1. calcium fluoride(111) surface [Fm-3m], 18.8 Å thick: DFT (PBE) electron affinity 1.25 eV
2. aluminum, (0001) surface slab, thickness ≈ 12 Å, Fe substituted for the outermost Al: DFT (PBEsol) net spin moment 1.02 μ_B/atom
3. ordered SnS1.25Se0.75 [R3m]: DFT (LDA) effective mass of electrons 0.31 m0
4. γ-germanium nitride: BLYP (remark: doubtful) harmonic average of the effective mass of holes over crystal directions 0.815 m0
5. Al4SbAs2P [P-42m]: PBEsol0 computed Eg 1.87 eV
6. rutile cobalt(II) fluoride, -1.6% biaxial strain in the (001) plane: DFT (r2SCAN) highest spin moment of any atom 2.590 μ_B [experimental value: unstrained CoF2 (P42/mnm): ordered moment = 2.57 μB (for Co, at a low temperature)]
7. ordered Zr0.5Ti0.5O2 [I41/amd]: DFT (PBEsol) atomic volume 12.2 Å³ per atom
8. SnHfS4(110) surface [Imma], 10.4 Å thick: HSE06@PBE electron affinity 4.99 eV